First-principles data

ordered Cd₀.₂₅Zn₀.₇₅O [Pmm2]; DFT (r2SCAN); formation enthalpy: -1.49 eV/atom
YTiRu₂ [P4/mmm]; DFT (LDA); lowest optical-branch frequency at the BZ center (negative for an imaginary mode): 118.2 cm⁻¹
Sn₂TiSe₄Te₂ [C2/m]; rVV10 (remark: without LO-TO splitting); ω_max(Γ): 229 cm⁻¹
MgCu₂InGaS₅ [Cm]; r2SCAN+D3(BJ); CBM effective mass: 0.17 m_e
CaLaPb₆ [Fm-3m]; DFT (r2SCAN) (remark: doubtful); LaPb₃–CaPb₃ mixing energy (Pm-3m endmembers as reference): 3.250 meV atom⁻¹
PtSn [P213]; DFT (r2SCAN); formation enthalpy: -0.36 eV/atom [observed: PtSn (P63/mmc): formation enthalpy = -117.2 kJ/mol (298 K, direct calorimetry)]
Y₃Zn₂CdIn₆ [C2/m], -1% strain applied along the [010] axis; DFT (r2SCAN) (remark: without LO-TO splitting); ω_max(Γ): 190 cm⁻¹
ScTiP [P4/nmm]; hybrid DFT (HSE06); theoretical electronic band gap: 0.00 eV
YZrCu₂Ga₂ [P-6m2]; hybrid DFT (HSE06); formation enthalpy: -0.54 eV/atom
Cd₂MgS₂Te [P3m1]; MS1; mh* (harmonic average over directions): 0.295 m_e
CsNaZnO₂ [C2/c]; DD-r2SCANH; theoretical lowest direct bandgap: 5.157 eV
NbVAu₂ [P4/mmm]; hybrid DFT (HSE06); volume per atom: 16.3 Å3/atom